Formula & Space group & System & lab value & Functional & Remark & Calculated min. direct gap [eV] \\
\hline
AgAlS2 & R-3m & -2.4% uniaxial strain along [1-100] & unstrained AgAlS2 (I-42d): band gap = 3.13 eV (single crystal, room-temperature gap) & r2SCAN50 & - & 5.644 \\
fluorite-type SrCl2 & - & - & band gap = 7.5 eV (Cl K and L2) & rVV10 & - & 5.197 \\
tetragonal Ba1 Bi1 F1 Mg1 & P4/nmm, No. 129 & ε_biax = +2% in the (001) plane & unstrained Ba1 Bi1 F1 Mg1 (LaOAgS-type (1111) tetragonal, P4/nmm): band gap = 0.9 eV (powder, diffuse reflectance) & PBE0 & - & 2.213 \\
cubic H6 Li1 Lu1 Ru1 & F-43m, No. 216 & - & - & HSE06 & - & 4.191 \\
monoclinic Ag2 Ge1 Hg1 S3 Te1 & Cm, No. 8 & +3% biaxial strain in (001), no Poisson relaxation & - & r2SCAN0 & doubtful & 1.704 \\
orthorhombic tridymite (SiO2) & C2221 & +1% biaxial strain in the (001) plane & unstrained SiO2 (P42/mnm): optical gap = 8.75 eV (single crystal, 290 K, optical absorption threshold) & PBEsol+D3(BJ) & - & 5.625 \\
monoclinic Ga1 O4 V1 & P2/c, No. 13 & at the lattice parameters of InVO4 & - & TPSSh & - & 2.473 \\
monoclinic S2 Se1 Sr2 & C2/m, No. 12 & at the lattice parameters of Ba2SeS2 & - & HSE06 & - & 2.288 \\
rhombohedral InSe & - & - & smallest direct gap = 1.35 eV (rhombohedral) & DD-RSH-CAM & - & 1.501 \\
rhombohedral In1 O2 Rb1 & R-3m, No. 166 & -1.5% strain applied along the [0001] axis & - & HSE06 & - & 3.842 \\
tetragonal Ag1 K1 Mg1 Te2 & I-4m2, No. 119 & - & - & SCAN & - & 1.897 \\
orthorhombic ordered Sc0.25Al0.75N & Amm2, No. 38 & ε_biax = +1% in the (010) plane & - & M06-HF & - & 9.716 \\